DFT-r2SCAN gives TiOF₂ (space group P4/mmm) an incompressibility of 145 GPa.

DFT-r2SCAN gives GdFeO3-type SrRuO₃ an average volume per atom of 12.1 Å³ per atom. Measurements on it find a volume of 12.08 Å³/atom (diffraction).

derived from the RPA on formation and cohesion (on r²SCAN's orbitals) predicts that HfSn₂F₈ (space group C2/m) has a formation energy per fluorine atom in the random phase approximation of -4.16 eV.

DFT-PBEsol predicts that chalcopyrite CuBSe₂ (space group I4̄2d) has a shear modulus μ of 53 GPa and a Young's modulus E of 136 GPa.